optB86b-vdW gives C₂Mo₃N₄Ti₃ (space group P3m1) (lattice parameters set to Hf₃Mo₃C₂N₄ values) a N(E) within ~0.4 eV of EF of 0.512 states/eV per atom.
DFT (PBEsol) gives HfNb₂O₈Zr (space group Pm) (-0.75% strain applied along the [001] axis) (remark: doubtful) a N(E) within ~0.4 eV of EF of 0.424 states/eV per atom.
BLYP gives NbSe₄V (space group Pmma) a N(E) within ~0.4 eV of EF of 0.558 states/eV per atom, a near-EF spin polarization of 53.19 % and a highest spin moment of any atom of 1.448 Bohr magnetons.
DFT (PBE) gives TaMo3S8 (space group Pmm2) a N(E) within ~0.4 eV of EF of 0.222 states/eV per atom.
r2SCAN meta-GGA predicts that chromium diantimonide (space group Fdd2) ((010)-plane biaxial strain: +3%, cell clamped out of plane) has a N(E) within ~0.4 eV of EF of 0.294 states/eV per atom and a highest spin moment of any atom of 3.266 Bohr magnetons. In experiments on unstrained CrSb2 (marcasite, Pnnm), the ordered moment is 1.94 μB (for Cr, neutron diffraction).
DFT (PBE) predicts that Li6CoCl8 (space group Fm-3m) (-0.8% biaxial strain in the (111) plane) (remark: doubtful: the average over energy may be far from the value at the Fermi level itself, and can even change the other way) has a N(E) within ~0.4 eV of EF of 0.260 states/eV per atom and a near-EF spin polarization of -96.38 %.
r2SCAN+D3(BJ) predicts that NbW3S8 (space group Cm) has a N(E) within ~0.4 eV of EF of 0.283 states/eV per atom.
DFT-LDA gives cubic rubidium copper trifluoride (lattice parameters set to RbFeF₃ values) a N(E) within ~0.4 eV of EF of 0.357 states/eV per atom.
optB88-vdW predicts that AlAs₃B₂ (space group P6̄m2) has a N(E) within ~0.4 eV of EF of 0.265 states/eV per atom.
DFT (PBE) predicts that ZrTaWC3 (space group P-3m1) (-2.4% uniaxial strain along [1-100], other dimensions held) has a N(E) within ~0.4 eV of EF of 0.313 states/eV per atom.
rVV10 gives SSnTe (space group P6̄m2) (lattice parameters set to WSTe values) a N(E) within ~0.4 eV of EF of 0.510 states/eV per atom.
WC gives FeNi₂Pt (space group P2/m) a N(E) within ~0.4 eV of EF of 0.936 states/eV per atom, a near-EF spin polarization of -48.53 % and a highest spin moment of any atom of 2.959 Bohr magnetons.
TPSS gives Ge5Si6 (space group C2/c) (at 6 GPa) a N(E) within ~0.4 eV of EF of 0.389 states/eV per atom.
PW91 gives C₂Ge₄Si₅Ta (space group Pm) (remark: doubtful) a N(E) within ~0.4 eV of EF of 0.275 states/eV per atom.
DFT-LDA gives In2Sc4N3Sb3 (space group P3m1) (on the lattice of In2Al4N3Sb3) a N(E) within ~0.4 eV of EF of 0.393 states/eV per atom.
PW91 gives TiWCN (space group P3) a N(E) within ~0.4 eV of EF of 0.356 states/eV per atom.
PW91 gives CoNi₃Si₈ (space group C2/m) a N(E) within ~0.4 eV of EF of 0.214 states/eV per atom.
PBEsol+SOC predicts that B31 nickel monosilicide has a N(E) within ~0.4 eV of EF of 0.291 states/eV per atom.
r2SCAN meta-GGA predicts that CuHf₅Sn₃ (space group P6₃/mcm) has a N(E) within ~0.4 eV of EF of 0.674 states/eV per atom.
DFT (PBEsol) predicts that Al₃In₃N₅P (space group P3m1) ((0001)-plane biaxial strain: +2.4%, cell clamped out of plane) has a N(E) within ~0.4 eV of EF of 0.131 states/eV per atom and a direction-averaged in-plane stress σip (positive for tension) of 5.559 GPa.
DFT (PBE) gives AsB₃In₃P₅ (space group P3m1) (-2% strain applied along the [0001] axis) a N(E) within ~0.4 eV of EF of 0.111 states/eV per atom, a strain energy per atom of 5.320 meV/atom and an applied uniaxial stress (σ > 0 for tension) of -4.536 GPa.
RPBE predicts that Co₈IrTa₂Ti (space group Cm) has a N(E) within ~0.4 eV of EF of 1.153 states/eV per atom.
DFT (PBEsol) gives O₈Ti₃V (space group C2/m) (-1.5% strain applied along the [010] axis) (remark: doubtful) a N(E) within ~0.4 eV of EF of 0.280 states/eV per atom and a near-EF spin polarization of 84.83 %.
DFT-LDA gives Ge₂PbSi (space group P4̄m2) (P4̄m2 atomic arrangement) a N(E) within ~0.4 eV of EF of 0.157 states/eV per atom.
DFT-LDA gives Sn7Ge2Si7 (space group P3m1) (at 4 GPa) a N(E) within ~0.4 eV of EF of 0.172 states/eV per atom.
DFT-LDA gives Zr2Mo5CrN8 (space group P2/m) a N(E) within ~0.4 eV of EF of 0.452 states/eV per atom.
vdW-DF-cx gives IrNb₂O₈W (space group Cmm2) (remark: doubtful) a N(E) within ~0.4 eV of EF of 0.332 states/eV per atom.
LAK gives Mo2Si5C7 (space group R3m) a N(E) within ~0.4 eV of EF of 0.250 states/eV per atom.
DFT (PBE) gives CNNb₂ (space group R3̄m) (-2.25% isotropic strain within the (0001) plane) a N(E) within ~0.4 eV of EF of 0.408 states/eV per atom.
GFN1-xTB (tight binding) gives NbSe₈W₃ (space group Pmm2) (uniaxially strained by +3.6% along [100], zero transverse strain) a N(E) within ~0.4 eV of EF of 0.310 states/eV per atom, a strain energy per atom of 10.81 meV/atom and an applied uniaxial stress (σ > 0 for tension) of 4.845 GPa.
r2SCAN meta-GGA gives ordered Zr₀.₅Ti₀.₅N (space group P2/m) (uniaxially strained by +2.4% along [001], zero transverse strain) a N(E) within ~0.4 eV of EF of 0.391 states/eV per atom, a strain energy per atom of 8.997 meV/atom and an applied uniaxial stress (σ > 0 for tension) of 10.91 GPa.
r2SCAN meta-GGA gives Mo2Cr2CN3 (space group P-6m2) (P-6m2 order with 15% unlike pairs) a N(E) within ~0.4 eV of EF of 0.493 states/eV per atom.